rev-vdW-DF2 predicts that Mo2NbS3Se3 (space group P3m1) (+0.5% uniaxial strain along [1-100]) has a density of states within about 0.2 eV of the Fermi level of 0.317 states/eV per atom, an energy relative to the unstrained cell of 0.224 meV/atom and a uniaxial stress, positive in tension of 0.823 GPa.
hybrid DFT (HSE06) predicts that AgCu3Pt2 (space group P4/mmm) has a bulk modulus of 154 GPa.
BEEF-vdW predicts that Cu4MnS5 (space group I-4) (remark: doubtful: the smearing may have much effect on the result) has a magnetic moment of 0.11 μB/atom.
DFT (r2SCAN) predicts that FePt3 (space group I4/mmm) (remark: not the ground state) has a volume of 14.7 Å³/atom. In experiments on FePt3 (Pm-3m), the volume is 14.42 Å³/atom (diffraction).
DFT (r2SCAN) predicts that N8Pb3Si3 (space group P-6) (+1.6% biaxial strain in the (0001) plane) has an energy relative to the unstrained cell of 4.819 meV/atom and a mean in-plane stress, positive in tension of 3.754 GPa.
hybrid DFT (HSE06) gives Mg4Zn3CdSe8 (space group C2) (+1.5% uniaxial strain along [001]) a theoretical band gap of 2.80 eV.
DFT-LDA predicts that Ge2HgS2Te (space group P-3m1) has a theoretical band gap of 0.00 eV.
DFT-LDA gives GeSSc4Te6 (space group P-3m1) a theoretical smallest direct gap of 0.754 eV.